First-principles data

| Formula | Space group | Case | experiment | Functional | Remark | Result |
|---|---|---|---|---|---|---|
| Fe7Ir | P-6m2, hexagonal | 4 GPa | - | LDA+SOC | - | DOS within ~0.2 eV of EF 1.133 states/eV per atom |
| GaInAsSb | C2/m, monoclinic | 6 GPa | - | LDA | - | DOS within ~0.2 eV of EF 0.362 states/eV per atom |
| Ta2NbN3 | P-6 | - | - | PBE | - | DOS within ~0.2 eV of EF 0.108 states/eV per atom; intraband plasma frequency ωp (isotropic average) 3.184 eV; basal-plane Drude plasma energy ħω_p 3.181 eV; c-axis Drude plasma frequency 3.189 eV; direction-averaged resistivity scaling figure of merit (ρ0λ) 33.76 10⁻¹⁶ Ω m²; in-plane ρλ product 32.43 10⁻¹⁶ Ω m² |
| WVS2Te2 | - | two-dimensional structure, under an in-plane biaxial strain of +1.5% | - | PBE | - | DOS within ~0.2 eV of EF 0.559 states/eV per atom; highest spin magnetic moment among all atomic sites 0.001 μ_B; E(ε) − E(0) 4.833 meV per atom; mean in-plane 2D stress (positive = tensile) 1.593 N/m |
| SrRuO3 | I4/mcm | - | SrRuO3 (Pnma): ordered moment 1.4 μB (for Ru, neutron powder diffraction) | r²SCAN | - | DOS within ~0.2 eV of EF 0.233 states/eV per atom; spin polarization around the Fermi energy -94.12 %; highest spin magnetic moment among all atomic sites 1.115 μ_B |
| Cd2SeTe | R-3m, rhombohedral | under +3% shear between [1-100] and [0001] | - | r²SCAN | - | DOS within ~0.2 eV of EF 0.224 states/eV per atom; avg. Fermi velocity vF 4.134 10⁵ m/s; E(ε) − E(0) 2.225 meV per atom; shearing stress 0.930 GPa |
| Al2SeTe2 | R-3m | - | - | r2SCAN+rVV10 | - | DOS within ~0.2 eV of EF 0.221 states/eV per atom |
| La2FeCoSi2 | P-4m2 | -0.75% biaxial strain in the (001) plane | - | PBE | doubtful: the average over energy may be far from the value at the Fermi level itself, and can even change the other way | DOS within ~0.2 eV of EF 0.488 states/eV per atom |
| CdBi5 | P-62m, hexagonal | 6 GPa | - | WC | doubtful | DOS within ~0.2 eV of EF 0.546 states/eV per atom |
| Au3Ag3Sn2 | Pmm2 | +1.6% uniaxial strain along [010], other dimensions held | - | LDA | doubtful | DOS within ~0.2 eV of EF 0.297 states/eV per atom |
| CuBiTe2 | P3m1, trigonal | - | - | LDA | - | DOS within ~0.2 eV of EF 0.361 states/eV per atom |
| WBiI | P-6m2, hexagonal | 4 GPa | - | r²SCAN | - | DOS within ~0.2 eV of EF 0.837 states/eV per atom |
| ZrWMo2N4 | P2/m, monoclinic | 1.5 GPa | - | AM05 | - | DOS within ~0.2 eV of EF 0.430 states/eV per atom |
| MgIr2Al | Fm-3m | - | - | PBEsol | - | DOS within ~0.2 eV of EF 0.284 states/eV per atom; avg. Fermi velocity vF 9.277 10⁵ m/s |
| Cu3GeTe | Pmmm, orthorhombic | - | - | optB88-vdW | - | DOS within ~0.2 eV of EF 0.561 states/eV per atom |
| ZrWTi2C4 | R-3m | +3% biaxial strain in the (0001) plane | - | revPBE | - | DOS within ~0.2 eV of EF 0.323 states/eV per atom |
| Pb3HgVP4 | P-43m, cubic | 4 GPa | - | PBEsol | doubtful | DOS within ~0.2 eV of EF 0.479 states/eV per atom |
| Ge2SbGaTe5 | P3m1, trigonal | biaxially strained by +2.4% in the (0001) plane | - | LDA | doubtful: the k-mesh, or the interpolation on it, may be too coarse | DOS within ~0.2 eV of EF 0.235 states/eV per atom |
| MoCo2 | Fd-3m, cubic | - | - | PBE | - | DOS within ~0.2 eV of EF 1.528 states/eV per atom; spin polarization around the Fermi energy -36.77 %; highest spin magnetic moment among all atomic sites 0.937 μ_B |
| Ca2TiMoO6 | Fm-3m, cubic | - | - | PBE | - | DOS within ~0.2 eV of EF 0.335 states/eV per atom |
| AgAu2Sn | Pmm2 | +1.2% uniaxial strain along [010] | - | r²SCAN | - | DOS within ~0.2 eV of EF 0.278 states/eV per atom |
| Nb2Si3C5 | R3m | +2% uniaxial strain along [0001], other dimensions held | - | PBE | - | DOS within ~0.2 eV of EF 0.407 states/eV per atom |
| Re3B | Cmcm, orthorhombic | +2% [100] uniaxial strain, lateral dimensions fixed | - | PBE | - | DOS within ~0.2 eV of EF 0.587 states/eV per atom; E(ε) − E(0) 9.080 meV per atom; stress along the uniaxial loading direction (positive for tension) 11.02 GPa |
| LaTe | Fm-3m | on the lattice of YTe | - | WC | - | DOS within ~0.2 eV of EF 0.567 states/eV per atom; avg. Fermi velocity vF 7.620 10⁵ m/s |